Calculations on Hf2TiC3 (I4/mmm) with PBEsol yield a ρ_calc of 10.56 g/cm³, a mean nearest-neighbor separation of 2.208 angstrom, a lattice parameter a of 3.202 angstrom, a c of 13.52 angstrom and a mean bond length between the Ti site and its 6 nearest neighbours of 2.242 angstrom.
With LDA, we obtain for Sc2Te2Se (I-4m2) a ρ_calc of 5.065 g/cm³, a mean nearest-neighbor separation of 2.703 angstrom, a lattice parameter a of 3.815 angstrom, a c of 19.10 angstrom and a mean bond length between the Te site and its 3 nearest neighbours of 2.756 angstrom.
Calculations on HfNbTi2O8 (P422) (-2.4% biaxial strain in the (100) plane) with PBEsol (remark: doubtful: the cells may differ in a second way, such as a distortion that only some of them made, so their differences needn't come from the stated change) yield a ρ_calc of 6.968 g/cm³, a mean nearest-neighbor separation of 1.900 angstrom, a distance from niobium to the closest atom in its first coordination shell of 2.032 angstrom, a distance from Nb to its farthest first-shell neighbor of 2.223 angstrom and an out-of-plane strain normal to (100) of 2.327 %.
With PBE, we obtain for InAlAsBi (P3m1) a ρ_calc of 5.678 g/cm³, a mean nearest-neighbor separation of 2.681 angstrom, a lattice parameter a of 4.406 angstrom, a c of 7.404 angstrom and a mean bond length between the Bi site and its 4 nearest neighbours of 2.833 angstrom.
With PBE, we obtain for YAl3B2N6 (P3m1) a ρ_calc of 3.731 g/cm³, a mean nearest-neighbor separation of 1.769 angstrom, a lattice parameter a of 3.062 angstrom, a c of 15.10 angstrom and a mean bond length between the Y site and its 4 nearest neighbours of 2.147 angstrom.
With PBEsol, we obtain for In (R-3m) a ρ_calc of 7.298 g/cm³, a mean nearest-neighbor separation of 3.139 angstrom, a lattice parameter a of 3.570 angstrom, a c of 7.101 angstrom and a mean bond length between the In site and its 6 nearest neighbours of 3.139 angstrom. In experiments on In (distorted ccp, I4/mmm), the density is 7.31 g/cm³.
Calculations on fcc Ni (spins alternating (111) planes) with PBEsol yield a ρ_calc of 9.437 g/cm³ and a mean nearest-neighbor separation of 2.444 angstrom. Experimentally, Ni (fcc, Fm-3m) has a density of 8.9 g/cm³ (298 K).
Calculations on MnGe3S2Se2 (Imm2) with PBE yield a ρ_calc of 4.943 g/cm³, a mean nearest-neighbor separation of 2.616 angstrom, a lattice parameter a of 5.488 angstrom, a lattice parameter b of 5.522 angstrom, a c of 10.97 angstrom and a mean bond length between the Mn site and its 5 nearest neighbours of 2.708 angstrom.
Calculations on ScB2N3 (P3m1) with rev-vdW-DF2 yield a ρ_calc of 3.251 g/cm³, a mean nearest-neighbor separation of 1.686 angstrom, a lattice parameter a of 2.682 angstrom, a c of 17.80 angstrom and a mean first-shell distance at the Sc site of 2.093 angstrom.
Calculations on Ba3S2Se (P-6m2) with PBEsol yield a ρ_calc of 4.693 g/cm³, a mean nearest-neighbor separation of 3.179 angstrom, a lattice parameter a of 4.447 angstrom, a c of 11.47 angstrom and a mean bond length between the Ba site and its 6 nearest neighbours of 3.201 angstrom.
Calculations on Sn3Si (R3m) with r²SCAN yield a ρ_calc of 5.119 g/cm³, a mean nearest-neighbor separation of 2.666 angstrom, a lattice parameter a of 4.444 angstrom, a c of 21.86 angstrom and a mean bond length between the Sn site and its 4 nearest neighbours of 2.748 angstrom.
Calculations on Li2GeS3 (Cc) with PBEsol yield a ρ_calc of 2.535 g/cm³, a mean nearest-neighbor separation of 2.257 angstrom, a lattice parameter a of 6.536 angstrom, a lattice parameter b of 11.87 angstrom, a c of 6.374 angstrom and a conventional-cell β of 104.5 deg.
With PBEsol, we obtain for PbZnSeTe (P3m1) a ρ_calc of 6.312 g/cm³, a mean nearest-neighbor separation of 2.661 angstrom, a lattice parameter a of 4.108 angstrom, a c of 8.623 angstrom and a mean bond length between the Zn site and its 4 nearest neighbours of 2.531 angstrom.
With r²SCAN, we obtain for SnC2O6 (C222) (at 2.5 GPa) a ρ_calc of 4.364 g/cm³, a mean nearest-neighbor separation of 1.444 angstrom and a mean bond length between the C site and its 4 nearest neighbours of 1.385 angstrom.
With PBEsol, we obtain for MgPbSe2 (R-3m) a ρ_calc of 6.642 g/cm³, a mean nearest-neighbor separation of 2.837 angstrom, a lattice parameter a of 4.074 angstrom, a c of 20.32 angstrom and a mean bond length between the Mg site and its 6 nearest neighbours of 2.770 angstrom.
Calculations on Cu2AgSn (Fm-3m) (+1.5% biaxial strain in the (001) plane) with r²SCAN yield a ρ_calc of 9.348 g/cm³, a mean nearest-neighbor separation of 2.734 angstrom, a distance from silver to the closest atom in its first coordination shell of 2.734 angstrom, a distance from Ag to its farthest first-shell neighbor of 2.734 angstrom and an out-of-plane strain normal to (001) of -2.648 %.
With PBEsol, we obtain for half-Heusler YbNiSb (+1.2% biaxial strain in the (001) plane) a ρ_calc of 9.384 g/cm³, a mean nearest-neighbor separation of 2.729 angstrom, a distance from nickel to the closest atom in its first coordination shell of 2.729 angstrom, a distance from Ni to its farthest first-shell neighbor of 2.729 angstrom and an out-of-plane strain normal to (001) of -0.468 %.
With PBE, we obtain for LiMg2Ga (Fm-3m) a ρ_calc of 2.779 g/cm³, a mean nearest-neighbor separation of 2.897 angstrom, a lattice parameter a of 6.690 angstrom and a mean bond length between the Ga site and its 8 nearest neighbours of 2.897 angstrom. When LiMg2Ga (Fm-3m) is measured, a = 6.569 Å (diffraction).
Calculations on YNiGa3 (Cmmm) with PBEsol yield a ρ_calc of 6.748 g/cm³, a mean nearest-neighbor separation of 2.515 angstrom, a lattice parameter a of 4.069 angstrom, a lattice parameter b of 23.11 angstrom, a c of 3.734 angstrom and a mean bond length between the Ga site and its 3 nearest neighbours of 2.453 angstrom.
Calculations on WTiGe2Si2 (P4mm) with r²SCAN yield a ρ_calc of 8.236 g/cm³, a mean nearest-neighbor separation of 2.667 angstrom, a lattice parameter a of 3.259 angstrom, a c of 8.222 angstrom and a mean bond length between the Ti site and its 10 nearest neighbours of 2.709 angstrom.
Calculations on ZrV3Si4 (Pmm2) with PBE yield a ρ_calc of 5.144 g/cm³, a mean nearest-neighbor separation of 2.532 angstrom, a lattice parameter a of 3.441 angstrom, a lattice parameter b of 7.567 angstrom, a c of 4.418 angstrom and a mean first-shell distance at the V site of 2.714 angstrom.
Calculations on HfSi2C2Sn (P3m1) with PBEsol yield a ρ_calc of 7.057 g/cm³, a mean nearest-neighbor separation of 2.093 angstrom, a lattice parameter a of 3.121 angstrom, a c of 10.53 angstrom and a mean first-shell distance at the Hf site of 2.801 angstrom.
With PBEsol, we obtain for PVO4 (I41/a) (remark: doubtful) a ρ_calc of 4.667 g/cm³, a mean nearest-neighbor separation of 1.662 angstrom, a lattice parameter a of 4.559 angstrom, a c of 9.989 angstrom and a mean bond length between the P site and its 8 nearest neighbours of 2.094 angstrom.
With PBEsol, we obtain for α-Ge a ρ_calc of 5.281 g/cm³, a mean nearest-neighbor separation of 2.457 angstrom, a lattice parameter a of 5.674 angstrom and a mean bond length between the Ge site and its 4 nearest neighbours of 2.457 angstrom. When Ge (Fd-3m) is measured, the density is 5.4 g/cm³ (printed as specific gravity) and a = 5.657 Å (diamond).